Computed values

Within DFT-HSE06, In2BrCl (space group Pmc21) is found to have a calculated energy gap of 1.51 eV.
TaWGaC (space group P63mc) was studied in DFT-r2SCAN, where its calculated energy gap equals 0.00 eV.
Ga2HgO4 (space group Fd-3m) was studied in DFT-HSE06, where its calculated energy gap equals 2.22 eV.
Within DFT-HSE06, B6P (space group R-3m) is found to have a calculated energy gap of 3.20 eV. In experiments on it, the band gap is 3.35 eV.
Within G0W0 with spin-orbit coupling, NbMgCsO4 (space group F-43m) is found to have a calculated energy gap of 6.65 eV.
Sr2La10Ga10HfSiO36 (space group P3) was studied in DFT-HSE06, where its calculated energy gap equals 5.53 eV.
Within DFT-r2SCAN, TiNb2V9B8C4 (space group Cmmm) is found to have a calculated energy gap of 0.00 eV.
Within DFT-HSE06, Ga5Tl3O12 (space group Cm) is found to have a calculated energy gap of 2.33 eV.
Within DFT-HSE06, PbGe7O16 (space group Cmmm) is found to have a calculated energy gap of 2.75 eV.
Within DFT-HSE06, ordered Ge0.25Si0.75O2 (space group C2) is found to have a calculated energy gap of 6.84 eV.
NaCl-type InAs was studied in DFT-r2SCAN, where its calculated energy gap equals 0.00 eV. When InAs (zincblende, F-43m) is measured, the band gap is 0.35 eV (298 K, direct).
ThCaB2N4 (space group R32) was studied in DFT-r2SCAN, where its calculated energy gap equals 2.41 eV.
alpha-NaFeO2-type SrHfN2 (space group R-3m) was studied in DFT-HSE06, where its calculated energy gap equals 1.18 eV.
Within an optimally tuned hybrid with spin-orbit coupling, Ti3PbCa4O12 (space group P-1) is found to have a calculated energy gap of 3.83 eV.
InZr4Si4 (space group Immm) was studied in DFT-r2SCAN, where its calculated energy gap equals 0.00 eV.
ZrTe (space group P-6m2) was studied in DFT-r2SCAN, where its calculated energy gap equals 0.00 eV.